DFT results

Compound & Space group & Case & Theory & Remark & Result & measured \\
\hline
Ga1 Mg1 Pd2 & P4/mmm & neutral Ga-on-Pd antisite, 32-atom supercell & DFT-r2SCAN & - & mean outward shift of the defect site's first shell of neighbours 0.022 Å; largest shift of a host atom 0.085 Å & - \\
Pd3 Pt4 Sb1 & I4/mmm & (100) facet, t$_{film}$ = 4.0 Å & DFT-HSE06 & - & density of states within about 0.2 eV of the Fermi level 0.532 states/eV per atom & - \\
B2 IrAl & Pm-3m & Sc substituting for Ir, 12.5% Sc & AM05 & - & density of states within about 0.4 eV of the Fermi level 0.449 states/eV per atom & - \\
inverse Heusler Mn$_{2}$CoGe & - & Zn dopant on a Co site, 1 of 8 replaced & DFT-PBEsol & doubtful & substitution energy 1.50 eV & - \\
Al2 Hf1 Ta2 & - & thin (100)-oriented layer, slab thickness of about 11 Å, indexed in the ordered cell, Al atoms nearest the surface replaced with Ga & DFT-PBEsol & - & density of states within about 0.2 eV of the Fermi level 0.921 states/eV per atom & - \\
Hf5 Se4 Te4 & C2/m & - & OFR2 & doubtful: it includes the strain energy of another functional's geometry & formation energy -1.11 eV per atom & - \\
BaSrUCoO6 & F-43m & - & DFT-r2SCAN & - & formation energy -2.88 eV per atom & - \\
Mg1 Ru2 Sc3 & P4/mmm & - & r²SCAN+rVV10 & - & calculated band gap 0.00 eV & - \\
BaHfAu2Ga2 & P-6m2 & (11-20) surface, 6.7 Å film & DFT-PBEsol & - & surface energy 1.27 J/m² & - \\
Ag3 Au1 & I4/mmm & - & DFT-HSE06 & doubtful & density of states within about 0.4 eV of the Fermi level 0.231 states/eV per atom & - \\
Ca2 Ga1 Pt4 Zn3 & P$\bar{4}$m2 & - & DFT-r2SCAN & - & lattice constant a 4.158 Å; lattice constant c 10.66 Å & - \\
Ca1 S4 Sr3 & Cmmm & - & PET-OMat-S (machine-learned potential) & - & formation energy -2.14 eV per atom & - \\
Sn2Si5C2Ge5 & P1 & - & DFT-r2SCAN & - & density of states within about 0.4 eV of the Fermi level 0.101 states/eV per atom & - \\
Au1 La1 S1 Sr1 Te2 & Cmcm & (010) facet, t$_{film}$ = 14.4 Å & SevenNet-l3i5 (machine-learned potential) & - & surface energy 0.37 J/m² & - \\
CuAu-ordered CuInS$_{2}$ & P$\bar{4}$m2 & - & WC & - & bulk modulus 77 GPa & CuInS2 (I-42d): bulk modulus = 75 GPa \\
Ti6Ir7Al16 & Fm-3m & Au substituting for Ti, 1 in 6 & DFT-r2SCAN & - & substitution energy -0.22 eV & - \\
Ru5 Si3 & Pbam & - & r²SCAN-L & - & density of states within about 0.4 eV of the Fermi level 0.787 states/eV per atom & - \\
Ga1 O4 Ta1 & I4$_{1}$md & neutral missing O atom (next to 2 Ga and 1 Ta), 48-atom supercell & DFT (LDA) & - & calculated widest gap near the Fermi level 1.589 eV; calculated gap between filled and empty levels 1.589 eV & undoped Ga1 O4 Ta1 (P2/c): band gap = 4.61 eV (powder, diffuse reflectance) \\
Ag1 Al1 S2 & P3m1 & Ca dopant on an Ag site, 25% Ca doping & DFT-PBEsol & - & reflectance at 589 nm 18.98 %; refractive index at 589 nm 2.523; extinction coefficient at 589 nm 0.211; refractive index at 193 nm 2.255; extinction coefficient at 193 nm 2.088 & - \\
Mo4 Nb5 & I4/mmm & (100) facet, t$_{film}$ = 14.4 Å & HSE03 & - & density of states within about 0.2 eV of the Fermi level 0.742 states/eV per atom & - \\
Ca2 Cd1 Cu1 O4 & Cmmm & - & RPA@r²SCAN & - & energy of mixing from CaCuO2 and CaCdO2 in the P4/mmm structure -10.81 meV/atom & - \\
P1 Ta1 & I4$_{1}$md & B dopant on a P site, 1 of 18 replaced & DFT-HSE06 & doubtful: it includes the strain energy of another functional's geometry & substitution energy 2.42 eV & - \\
Zr6AuGa & Pm-3 & Si substituting for Ga, 1 in 4 & HSE12 & - & density of states within about 0.4 eV of the Fermi level 0.611 states/eV per atom & - \\
Ag3 F4 Li1 Sr4 Te4 & I$\bar{4}$2m & - & DFT-PBEsol & - & formation energy -2.05 eV per atom & - \\